Calculated properties

- Al2 As4 B1 In1 in R3m, neutral As_Al defect (site 2 of 2), 32 atoms per supercell: r2SCAN+rVV10 (remark: doubtful) total spin moment ms of the cell 0.222 Bohr magnetons, highest spin magnetic moment among all atomic sites 0.042 Bohr magnetons
- Ge2 Pb1 Sr2 in Cmmm: v2-sregTM calculated Eg 0.00 eV
- Nb2Cu3Al in P63/mmc: r²SCAN unit cell dimension a 4.954 Å, c 7.937 Å
- Mg2SiO4 in P-3m1, B substituting for Si, 1 in 6: DD-r2SCANH calculated width of the largest electronic gap close to EF 5.240 eV, calculated highest occupied to lowest unoccupied eigenvalue gap 3.331 eV, total spin moment ms of the cell 1 Bohr magnetons, highest spin magnetic moment among all atomic sites 0.311 Bohr magnetons [lab value: undoped Mg2SiO4 (forsterite, Pnma): optical gap = 7.5 eV (single crystal, onset of absorption, possibly excitonic, band gap may be higher, optical transmission)]
- ZnTe (zinc telluride) in R3̄m, nanosheet, 3 monolayers: rVV10 ionization potential 5.17 eV [lab value: ZnTe (cubic): ionisation energy = 5.76 eV (298 K, photoelectric threshold)]
- Ge6 Ir4 La1 in I4̄2m: PET-OMat-S (machine-learned potential) E_form -0.49 eV per atom
- Pt2 Si2 Ti1 Zr1 in R3m: PET-MAD-S 1.6 (machine-learned potential) E_form -1.07 eV per atom
- GeI₂ (germanium diiodide) in R3̄m, nanosheet, 3 monolayers: r²SCAN calculated Eg 2.30 eV [lab value: bulk GeI2 (P-3m1): band gap = 2.59 eV (optical measurement)]
- Cs1 F6 Pt1 in R3̄m, (112̄0) slab, d_slab = 8.0 Å: PBEsol E_vac − EF 7.85 eV
- TiAl2 in I41/amd: rev-vdW-DF2 average DOS within approximately ±0.4 eV of the Fermi level 0.449 states/eV per atom
- C1 N1 Na1 S1 in Pnma, (010) slab, d_slab = 10.0 Å: r2SCAN+D3(BJ) γ_surf 0.28 J m⁻²
- Ir1 Ni5 Zn6 in Cmmm, (010) slab, d_slab = 12.2 Å: HSE12s average DOS within approximately ±0.2 eV of the Fermi level 0.329 states/eV per atom